Computed values

Task: estimate the PBEsol+D3(BJ) result for Al1 As2 B1 (space group #164).
Answer: density of states N(E) averaged over approximately EF ± 0.2 eV 0.344 states/eV per atom

Task: estimate the PBE result for fcc Ni.
Answer: elastic-constant Debye temperature TD 483.6 K
Experiment gives it a Debye temperature of 375 K (fcc).

Task: estimate the r2SCAN result for W2SSe2Te (space group P3m1) (P3m1 order with 5% unlike pairs) (remark: doubtful: it includes the strain energy of another functional's geometry).
Answer: energy per atom referenced to the P3m1-ordered phase with 0% unlike pairs 1.007 meV atom⁻¹

Q: What does MACE-MPA-0 (machine-learned potential) give for Ruddlesden–Popper Sr3Co2O5Cl2 (biaxial ε∥ = +2%, (001) plane)?
A: The volume is 16.5 A^3/atom.
As measured, unstrained Sr3Co2O5Cl2 (I4/mmm) has a volume of 15.33 Å³/atom (diffraction).

Q: What does HSE06@PBE give for zinc-blende AlAs (space group #216) (shear strain of +4.5% between the [001] and [110] directions)?
A: The calculated Eg^dir is 2.297 eV.
As measured, unstrained AlAs (F-43m) has a smallest direct gap of 3.13 eV (Gamma-Gamma).

Q: What does PET-OMat-S (machine-learned potential) give for A15 Mo3Pt (space group Pm-3n) (remark: without LO-TO splitting)?
A: The highest-frequency Γ mode without LO–TO splitting is 246 1/cm.

Q: What does GFN1-xTB (tight binding) give for ordered In0.5Ga0.375Al0.125N (space group #6)?
A: The modulus of rigidity (Hill average) is 36.79 GPa, the E_Hill is 96.68 GPa, the ν_VRH is 0.314, the Vickers hardness HV from an empirical formula is 5.555 GPa, the longitudinal sound speed in the polycrystalline material is 4.907 km s⁻¹ and the aggregate shear-wave velocity VS is 2.555 km s⁻¹.

Q: What does PBEsol give for Mg2 Sn1 (space group #194) (in the unit cell of Ti2Sn)?
A: The average nearest-neighbor distance ⟨dNN⟩ is 2.734 angstrom and the first-shell ⟨d⟩ at the Mg site is 2.964 angstrom.

Q: What does PBE give for ordered CdS0.5Se0.5 (space group #156) (uniaxially strained by +1.5% along [0001])?
A: The unit-cell edge length a is 4.271 angstrom, the unit-cell parameter c is 7.112 angstrom, the crystal density is 4.963 g cm⁻³, the average nearest-neighbor distance ⟨dNN⟩ is 2.607 angstrom, the shortest center-to-vertex distance in the Se coordination polyhedron is 2.662 angstrom and the longest Se bond length in the first coordination shell is 2.703 angstrom.

Q: What does PBE give for Cd1 Si1 Ti2 (space group #47) (shear strain of +3.6% between the [010] and [100] directions)?
A: The density of states N(E) averaged over approximately EF ± 0.2 eV is 0.904 states/eV per atom, the average electron speed at the Fermi level is 2.415 10⁵ m/s, the energy relative to the unstrained structure is 5.055 meV atom⁻¹ and the shearing stress is 2.677 GPa.

Q: What does PBEsol give for half-Heusler YNiBi (space group #216)?
A: The modulus of rigidity (Hill average) is 55.26 GPa, the E_Hill is 137.7 GPa, the stiffness matrix element C11 is 185.1 GPa, the stiffness matrix element C12 is 43.22 GPa, the stiffness matrix element C44 is 46.71 GPa and the ν_VRH is 0.246.

Task: estimate the LDA result for C1 N2 V1 W2 (space group #156) (at 2 GPa).
Answer: density of states N(E) averaged over approximately EF ± 0.4 eV 0.546 states/eV per atom

Task: estimate the SCAN result for Mo1 S3 Se1 Ta1 (space group #187) (in the unit cell of MoReS3Se).
Answer: largest local spin magnetic moment μ_spin 0.375 μB

Q: What does PBE give for BaSrIn2O5 (space group Cc) (+1.5% uniaxial strain along [100], other dimensions held) (remark: doubtful)?
A: The hole effective mass (harmonic mean over directions) is 0.771 m₀.

Q: What does PBE give for Fe1 Pd1 Ti1 (space group #74) (in the unit cell of ScFePd) (remark: doubtful)?
A: The average nearest-neighbor distance ⟨dNN⟩ is 2.654 angstrom and the mean distance between the titanium site and the 16 closest atoms is 3.059 angstrom.

Q: What does rev-vdW-DF2 give for Bi2 Ge1 Te4 (space group #166) (at 4.5 GPa)?
A: The unit-cell edge length a is 4.242 angstrom, the unit-cell parameter c is 39.91 angstrom, the crystal density is 8.018 g cm⁻³, the average nearest-neighbor distance ⟨dNN⟩ is 2.988 angstrom, the shortest center-to-vertex distance in the Te coordination polyhedron is 2.932 angstrom and the longest Te bond length in the first coordination shell is 3.194 angstrom.
When Bi2 Ge1 Te4 (R-3m) at ambient pressure is measured, a = 4.318, c = 41.217 Å (300 K, powder XRD). When Bi2 Ge1 Te4 (hexagonal, R-3m) at ambient pressure is measured, the density is 7.54 g/cm³.

Task: estimate the PBE+rVV10L result for rock-salt PbSe (biaxial ε∥ = -2%, (001) plane).
Answer: energy relative to the unstrained structure 11.08 meV atom⁻¹ and ⟨σ∥⟩ (tension positive) -3.128 GPa

Task: estimate the HSE06@PBE result for O5 Ta2 (space group #65).
Answer: calculated band gap Eg 3.98 eV
Measurements on O5 Ta2 (phase not stated) find a band gap of 3.9 eV.

Q: What does HSE06@PBE give for hawleyite (CdS)?
A: The calculated band gap Eg is 2.04 eV.
Measurements on it find a band gap of 2.4 eV (sphalerite).

Task: estimate the PBEsol+U result for Mn1 O2 (space group #102) (biaxial ε∥ = +1.5%, (001) plane).
Answer: magnetic moment per atom 0.00 Bohr magnetons per atom

Task: estimate the PBE+D3(BJ) result for CaCdSn (space group P-62m).
Answer: density of states N(E) averaged over approximately EF ± 0.2 eV 0.143 states/eV per atom

Q: What does PBEsol give for ordered In0.5Al1.5O3 (space group #146) (biaxial ε∥ = +0.75%, (10-10) plane) (remark: doubtful)?
A: The hole effective mass (harmonic mean over directions) is 2.228 m₀.

Q: What does rigid-ion Morse (force field) give for m-ZrO2 (uniaxially strained by +2% along [001])?
A: The energy relative to the unstrained structure is 1.931 meV atom⁻¹ and the uniaxial stress (+ tensile, − compressive) is 2.295 GPa.

Task: estimate the PBE result for Cd1 P4 S1 Ti4 (space group #139).
Answer: density of states N(E) averaged over approximately EF ± 0.2 eV 0.758 states/eV per atom

Task: estimate the SevenNet-0 (machine-learned potential) result for ordered Mg0.75Zn0.25O (space group #221) (remark: without LO-TO splitting).
Answer: highest-frequency Γ mode without LO–TO splitting 467 1/cm

Q: What does PBEsol give for B1 In1 P2 (space group #115) (+3% equibiaxial strain in (001), other strain components zero)?
A: The calculated band gap Eg is 0.34 eV.

Q: What does PBEsol give for spinel Hf3N4?
A: The crystal density is 10.71 g cm⁻³, the average nearest-neighbor distance ⟨dNN⟩ is 2.108 angstrom, the unit-cell edge length a is 9.021 angstrom and the first-shell ⟨d⟩ at the Hf site is 2.159 angstrom.
As measured, Hf3N4 (cubic (c-Hf3N4), I-43d) has a density of 13.06 g/cm³.

Q: What does HSE06 give for ordered AlP0.5As0.25Sb0.25 (space group #111)?
A: The calculated band gap Eg is 1.20 eV.

Task: estimate the PBEsol result for Ge1 Hf1 O8 Si2 (space group #44) (biaxial ε∥ = +2%, (001) plane).
Answer: calculated band gap Eg 2.58 eV

Task: estimate the PBE result for Fe1 Ni4 Pd2 Pt1 (space group #99) (in the unit cell of FeCo2PtNi4).
Answer: average nearest-neighbor distance ⟨dNN⟩ 2.466 angstrom and mean distance between the palladium site and the 12 closest atoms 2.606 angstrom

Q: What does PBE give for ordered Si0.5Ge0.5 (space group #187) (at 1 GPa)?
A: The unit-cell edge length a is 3.935 angstrom, the unit-cell parameter c is 13.00 angstrom, the crystal density is 3.837 g cm⁻³, the average nearest-neighbor distance ⟨dNN⟩ is 2.412 angstrom, the shortest center-to-vertex distance in the Si coordination polyhedron is 2.384 angstrom and the longest Si bond length in the first coordination shell is 2.431 angstrom.

Q: What does r2SCAN give for Bi1 In2 Ni6 Sb1 (space group #25) (biaxial ε∥ = +0.5%, (100) plane)?
A: The unit-cell edge length a is 4.177 angstrom, the unit-cell edge length b is 5.189 angstrom, the unit-cell parameter c is 7.338 angstrom, the crystal density is 9.529 g cm⁻³, the average nearest-neighbor distance ⟨dNN⟩ is 2.509 angstrom and the shortest center-to-vertex distance in the Sb coordination polyhedron is 2.382 angstrom.